{"compound": "Cd2ZnTe3", "space_group": "P3m1", "system": "(11-20) surface, 9.0 Å film", "method": "DFT-PBEsol", "surface energy [J/m²]": 0.26}
{"compound": "In2TeSe", "system": "2D sheet", "method": "PET-MAD-S 1.6 (machine-learned potential)", "formation energy [eV per atom]": -0.55}
{"compound": "wurtzite CdS", "space_group": "P63mc", "method": "Stillinger-Weber (force field)", "elastic constant C44 [GPa]": 39.03, "Poisson's ratio (Hill average)": 0.222, "longitudinal speed of sound in a polycrystal [km/s]": 4.915, "transverse speed of sound in a polycrystal [km/s]": 2.939, "elastic Debye temperature [K]": 331.9, "lab value": "C44 = 15 GPa, Poisson's ratio = 0.38 (hexagonal, polycrystal, 293 K), longitudinal speed of sound = 4.24 km/s (wurtzite), transverse speed of sound = 1.84 km/s (wurtzite), Debye temperature = 219 K (wurtzite, 0 K)"}
{"compound": "Ga3PAs2", "space_group": "Pmn2_1, orthorhombic", "method": "PBEsol+D3(BJ)", "remark": "doubtful: it includes the strain energy of another functional's geometry", "formation energy [eV per atom]": -0.30}